DFT results

r²SCAN predicts that orthorhombic Zr₆Al₄N₃ (space group No. 63) has a V/N of 16 Å³/atom.
HSE06+D3 predicts that rhombohedral ordered MgSe₀.₂S₀.₈ (space group No. 166) has a V/N of 17 Å³/atom.
HSE06+D3 gives rhombohedral ordered In₀.₅Ga₁.₅O₃ (space group No. 160) a V/N of 11 Å³/atom.
r²SCAN predicts that tetragonal Y₂NH₃ (space group No. 122) has a V/N of 13 Å³/atom.
r2SCAN+rVV10 predicts that monoclinic Er₉Zr₂Co₂Ni₆Bi₁₁ (space group No. 5) has a V/N of 23 Å³/atom.
r2SCAN+rVV10 predicts that tetragonal TbSbTe (space group No. 129) has a V/N of 28 Å³/atom.
r²SCAN predicts that triclinic Nd₈As₇AtO₃₂ (space group No. 1) has a V/N of 13 Å³/atom.
r2SCAN+rVV10 gives orthorhombic digallium trisulfide (Ga₂S₃) (space group No. 36) a V/N of 26 Å³/atom. In the lab, Ga2S3 (Cc) shows a volume of 21.34 Å³/atom (294 K, diffraction).
r2SCAN+U gives monoclinic V₂Si₄O₁₃ (space group No. 5) a V/N of 15 Å³/atom.
GGA-PBEsol predicts that cubic VMo (space group No. 221) has a V/N of 14 Å³/atom.
r2SCAN+rVV10 predicts that monoclinic Cu₂Al₂HTe₄ (space group No. 5) (no spin) has a V/N of 24 Å³/atom.
r2SCAN+U predicts that trigonal La₂WO₆ (space group No. 147) has a V/N of 14 Å³/atom. In the lab, La2WO6 (Pmn21) shows a volume of 15.04 Å³/atom (298 K, diffraction).